First-principles data

compound; space group; case; method; remark; result; experiment
Ta2Co5NiAl4; I4/mmm; -; r²SCAN; -; "unit-cell parameter a 3.943 Å; lattice parameter c 18.79 Å; D_calc 9.357 g/cm3; average nearest-neighbor distance 2.472 Å"; -
InGa2TeSe2; P3m1; at 1 GPa; HSE06+D3; -; "unit-cell parameter a 3.929 Å; lattice parameter c 24.57 Å; D_calc 5.457 g/cm3; average nearest-neighbor distance 2.557 Å; shortest Se nearest-neighbour distance 2.506 Å; maximum distance from Se to its first-shell neighbors 2.611 Å"; -
Mn8N; Fm-3m; -; PBEsol; doubtful; "unit-cell parameter a 7.134 Å; D_calc 8.296 g/cm3; average nearest-neighbor distance 2.012 Å"; -
Ta2W5; C2/m; +1% (001) biaxial strain; r²SCAN; -; "unit-cell parameter a 9.720 Å; b-axis lattice constant 4.574 Å; lattice parameter c 5.268 Å; D_calc 18.26 g/cm3; average nearest-neighbor distance 2.756 Å; shortest Ta nearest-neighbour distance 2.775 Å"; -
Ba2PtO2F2; I4/mmm; -1.2% (110) biaxial strain; r²SCAN; -; "unit-cell parameter a 4.143 Å; lattice parameter c 13.98 Å; D_calc 7.471 g/cm3; average nearest-neighbor distance 2.381 Å; shortest Ba nearest-neighbour distance 2.614 Å; maximum distance from Ba to its first-shell neighbors 2.812 Å"; -
La6CuAuAl6Si4; P-62m; -; r²SCAN; -; "unit-cell parameter a 7.259 Å; lattice parameter c 8.830 Å; D_calc 5.638 g/cm3; average nearest-neighbor distance 2.851 Å; shortest Al nearest-neighbour distance 2.723 Å; maximum distance from Al to its first-shell neighbors 2.881 Å"; -
C18H12P4; P-1; pressure: 2 GPa; HSE06+D3; -; "unit-cell parameter a 5.278 Å; b-axis lattice constant 7.427 Å; lattice parameter c 10.01 Å; D_calc 1.545 g/cm3; average nearest-neighbor distance 1.199 Å; shortest C nearest-neighbour distance 1.079 Å"; -
Sn3Zn2Te5; R-3m; pressure: 6 GPa; r²SCAN; -; "unit-cell parameter a 4.162 Å; lattice parameter c 51.68 Å; D_calc 7.229 g/cm3; average nearest-neighbor distance 2.939 Å; shortest Te nearest-neighbour distance 2.837 Å; maximum distance from Te to its first-shell neighbors 3.044 Å"; -
Nb7Mo; P4/mmm; -; r²SCAN; -; "unit-cell parameter a 3.274 Å; lattice parameter c 13.17 Å; D_calc 8.776 g/cm3; average nearest-neighbor distance 2.824 Å"; -
Pb2HfNbO6; I4/mmm; -; r²SCAN; -; "unit-cell parameter a 5.792 Å; lattice parameter c 8.197 Å; D_calc 9.444 g/cm3; average nearest-neighbor distance 2.198 Å"; -
antiperovskite Ca3SnO; Pm-3m; at 2 GPa; r²SCAN; -; "unit-cell parameter a 4.777 Å; D_calc 3.884 g/cm3; average nearest-neighbor distance 2.586 Å; shortest Sn nearest-neighbour distance 3.378 Å; maximum distance from Sn to its first-shell neighbors 3.378 Å; volumetric change -3.056 %"; Ca3SnO (Pm-3m) at ambient pressure: a = 4.827 Å (single crystal, 295 K, single-crystal X-ray diffraction)
NaCaYF6; P3; -; HSE06; -; "unit-cell parameter a 5.993 Å; lattice parameter c 3.561 Å; D_calc 3.988 g/cm3; average nearest-neighbor distance 2.303 Å"; -